Simulation summary

GeTe$_2$ in P$\bar{3}$m1 / r2SCAN+rVV10 / electronic density of states near the Fermi level (within about 0.4 eV) 0.546 states/eV per atom
HfI$_3$ in P$\bar{3}$1m, neutral I interstitial ($\mathrm{I_{i}}$), 24-atom cell / rev-vdW-DF2 / calculated energy separation between the highest filled and lowest empty states 0.000 eV
Mg$_3$Y$_2$Cu(10$\bar{1}$0) slab in P6$_3$/mmc, 5.1 Å film / DFT-r2SCAN / workfunction 3.28 eV
SrPb$_3$TiVO$_8$ in Amm2 / DFT-r2SCAN / net magnetic moment μ 0.07 μ_B/atom
Ga2PSb in P1, Cd substituting for Ga (site 4 of 6), 1 in 12 / DFT-HSE06 (remark: doubtful: it includes the strain energy of another functional's geometry) / substitution energy E$_{sub}$ 1.27 eV
Ti$_2$CSb in P6$_3$/mmc / PET-MAD-S 1.6 (machine-learned potential) / average volume per atom 14.9 Å3/atom
SrRuSi$_3$(100) slab in I4mm, 4.2 Å film / r2SCAN+SOC / electronic density of states near the Fermi level (within about 0.2 eV) 0.631 states/eV per atom
WMoSTe$_3$ in Pm, I-on-Te substitution (ITe) (site 3 of 6), 1 in 12 / optB86b-vdW / electronic density of states near the Fermi level (within about 0.4 eV) 0.352 states/eV per atom
Ni3Sn-type La3Al in P63/mmc, (0001) surface, 10.7 Å film / DFT-HSE06 / workfunction 3.23 eV
ordered Sc$_{0.5}$Al$_{0.5}$N in P4mm, Ti-on-Sc substitution (TiSc) (site 1 of 3), 1 in 12 / DFT-PBEsol / substitution energy E$_{sub}$ 0.13 eV
ordered Cd$_{0.2}$Zn$_{0.8}$Te in Cm / SevenNet-l3i5 (machine-learned potential) (remark: without LO-TO splitting) / highest optical phonon frequency at Γ 177 cm⁻¹
CaZnSi2N4 in I-4 / PBE0 / average volume per atom 11.2 Å3/atom
LaFeAl$_4$ in Pmma / AM05 / calculated bandgap 0.00 eV
ordered Sn$_{0.25}$Ge$_{0.625}$Si$_{0.125}$ in P3m1, Sb-on-Sn substitution (SbSn) (next to 4 Ge), 25% Sb / DFT-r2SCAN / unit cell dimension a 4.172 Å / c-axis lattice parameter 13.64 Å / doped-site bond distance d$_{avg}$, averaged over the 4 nearest neighbours 2.661 Å / relative change in mean atomic volume 1.127 %
Nb5Cr in Cmmm, (010) surface, 20.0 Å film / r2SCAN+rVV10 (remark: doubtful: it includes the strain energy of another functional's geometry) / surface energy 2.40 J/m²
TaNb$_2$C$_2$(11$\bar{2}$0) slab in R$\bar{3}$m, 7.8 Å film / HSEsol+SOC (remark: doubtful: it includes the strain energy of another functional's geometry) / surface energy 3.68 J/m²
AgF$_2$ in I4/mcm / DFT (LDA) (remark: doubtful: the gap is so narrow that the bands may be crossed or inverted) / calculated minimum direct band gap 0.177 eV [observed: AgF2 (alpha-AgF2, Pbca): band gap 2.2 eV (ceramic, spectroscopic ellipsometry)]
ordered GaTe$_{0.5}$S$_{0.5}$ in P$\bar{3}$m1, nanosheet, 1 layer / TM / orientationally averaged effective hole mass (harmonic average) 0.188 m₀
WNiSi(001) slab in Pnma, 13.9 Å film / SevenNet-l3i5 (machine-learned potential) / surface energy 2.42 J/m²
Sr$_4$S$_3$(10$\bar{1}$1) slab in R$\bar{3}$m, 10.9 Å film / rev-vdW-DF2 / electronic density of states near the Fermi level (within about 0.2 eV) 0.350 states/eV per atom
PtSn$_2$Nb$_2$S$_{10}$ in Cm / rVV10 (remark: without LO-TO splitting) / highest optical phonon frequency at Γ 384 cm⁻¹
Ca$_2$V$_2$O$_7$(110) slab in C2/m, 16.7 Å film / DFT-PBEsol / E$_{vac}$ − E$_{CBM}$ 3.68 eV
K4AgAu3Zr2S8 in C2 / DFT-PBEsol / average volume per atom 25.0 Å3/atom
ScAg$_3$As$_2$O$_8$ in C2/m / DFT-HSE06 / unit cell dimension a 9.105 Å / unit cell dimension b 5.784 Å / c-axis lattice parameter 7.253 Å / mass per unit volume 5.635 g/cm3 / mean nearest-neighbor separation 1.842 Å / lattice parameter β (conventional cell) 94.15 deg